Compound	Symmetry	System	expt.	Method	Theoretical lowest direct bandgap [eV]
Cs2CdSnBr5Cl	Amm2	at 4 GPa	-	HSE06@PBE	1.643
Li3AlAs2Mo2O14	No. 2	uniaxially strained by +1.2% along [001]	-	PBE0@PBE	5.458
BAl2AsSb2	No. 8	-	-	WC	0.761
HfZrGeSiO8	No. 2	-	-	r2SCAN	2.051
TaNbO5	Immm	at 1.5 GPa	-	HSE06	3.416
Sn2SSe	-	freestanding sheet, in the Ge2SSe lattice	-	PBE0@PBE	2.424
Y6ScInN8	No. 12	uniaxially strained by +4.5% along [100]	-	PBEsol	0.568
BaPO3	No. 14	[100] axis strained by +3%, remaining dimensions unchanged	-	HSE06@PBE	6.466
SiO2 (silicon(IV) oxide)	No. 139	[100] axis strained by -3%, remaining dimensions unchanged	unstrained SiO2 (P42/mnm): optical gap 8.75 eV (single crystal, 290 K, optical absorption threshold)	PBEsol	5.473
In2Al5PAs6	No. 8	shear strain of +3.6% between the [100] and [010] directions	-	r2SCAN	1.699
ZrSnO4	Cmmm	-2% biaxial strain in the (010) plane	-	PBEsol	2.433
3C-carborundum	-	-	smallest direct gap 6.0 eV (cubic, 300 K)	LDA	4.480
MgZn3S4	No. 156	-	Zn0.75Mg0.25S (alloy, P63mc): band gap 3.95 eV (film, 300 K, optical transmission)	PBEsol+D3(BJ)	2.251
In3Ga2AlN6	No. 156	uniaxially strained by +0.5% along [0001]	-	r2SCAN	0.388
Pb2MgSSe2	Immm	+1% biaxial strain in the (010) plane	-	PBEsol	1.019
Mg2Cl3Br	No. 187	-	-	PBE	2.815
cubic strontium titanium trioxide	-	-1% equibiaxial strain in (110)	unstrained SrTiO3 (cubic perovskite, Pm-3m): smallest direct gap 3.75 eV (Γ-Γ)	PBE	2.130
LiAlC	No. 194	-	-	PBE+D3(BJ)	1.851
zincblende copper monobromide	-	-	band gap 3.0 eV	GW (G0W0 from PBE)	1.178
In4TeSeS2	No. 156	+1.5% equibiaxial strain in (0001)	-	PBE+D3(BJ)	0.200
KYS2	No. 166	+1.5% equibiaxial strain in (0001)	-	PBE	3.044
Ga5AlN6	No. 157	uniaxially strained by +2% along [11-20]	-	LDA	1.925
ZnV2O6 (zinc metavanadate)	No. 5	at 20 GPa	ZnV2O6 (C2/m) at ambient pressure: smallest direct gap 2.6 eV (powder, diffuse reflectance)	HSE06+D3(BJ)	3.521
MgCdSSe	No. 156	+1.2% equibiaxial strain in (10-10)	-	PBE	1.254